Calculations on SnSi5 (P3m1) (-1.5% biaxial strain in the (0001) plane) with SCAN yield a volume of 21.6 Å³ per atom.
Calculations on Ra2Mg4Se3S3 (C2) with r²SCAN yield a volume of 25.6 Å³ per atom.
With LDA, we obtain for InB3As4 (P-4m2) a volume of 16.3 Å³ per atom.
With HSE12+SOC, we obtain for Hf2Nb2Zn (I4/mmm) a volume of 19.0 Å³ per atom.
Calculations on Mg3BiI3 (Pm) with GGA-PBEsol yield a volume of 39.8 Å³ per atom.
Calculations on RbMgTlF4 (I4mm) (+1.2% biaxial strain in the (001) plane) with GGA-PBEsol yield a volume of 16.4 Å³ per atom.
Calculations on BaLaAgS3 (Cmcm) (-3% uniaxial strain along [001]) with HSE yield a volume of 26.0 Å³ per atom.
Calculations on WCrN (P4/nmm) with OFR2 yield a volume of 10.5 Å³ per atom.
Calculations on ZrHfN2 (R-3m) with r2SCAN+SOC yield a volume of 11.8 Å³ per atom.
With HSEsol, we obtain for Zr2NiAl8 (P4/mmm) a volume of 16.1 Å³ per atom.
With mBEEF, we obtain for TiSiO4 (I41/a) a volume of 8.9 Å³ per atom.
Calculations on Mg4Te3S (P-43m) with PET-MAD-S 1.6 (machine-learned potential) yield a volume of 30.6 Å³ per atom.
Experimentally, unstrained SiO2 (P3221) has a volume of 13.03 Å³/atom (diffraction). With r²SCAN, we obtain for beta-cristobalite SiO2 (I-42d) (+1% uniaxial strain along [100]) a volume of 15.2 Å³ per atom.
With GGA-PBEsol, we obtain for HfNiRhIn (F-43m) a volume of 15.8 Å³ per atom.
With GGA-PBEsol, we obtain for Sr2ZnAsBi (Cmc21) a volume of 30.0 Å³ per atom.
Calculations on BaSiP2O8 (C2/m) (at 6 GPa) with MACE-MPA-0 (machine-learned potential) yield a volume of 12.1 Å³ per atom.
Calculations on AgZnGaS3 (Cm) with GGA-PBEsol yield a volume of 20.4 Å³ per atom.
Calculations on TiRhZn (C2/c) with PET-OMat-S (machine-learned potential) yield a volume of 14.8 Å³ per atom.
Experimentally, unstrained MnB (Pnma) has a volume of 8.59 Å³/atom (300 K, diffraction). With HSE, we obtain for β-MnB (-2% biaxial strain in the (100) plane) (remark: doubtful) a volume of 9.0 Å³ per atom.
With AM05, we obtain for Mg2ZnO3 (I4/mmm) (+0.8% uniaxial strain along [001]) a volume of 9.6 Å³ per atom.
When Na2O (Fm-3m) is measured, the volume is 14.25 Å³/atom (diffraction). Calculations on antifluorite Na2O with GGA-PBEsol yield a volume of 14.1 Å³ per atom.
With SOGGA, we obtain for YAlCO (R-3m) a volume of 13.1 Å³ per atom.
With HSE, we obtain for SrCaAgAs (F-43m) a volume of 26.5 Å³ per atom.
With GGA-PBEsol, we obtain for CoCuGa2 (I-4m2) a volume of 12.3 Å³ per atom.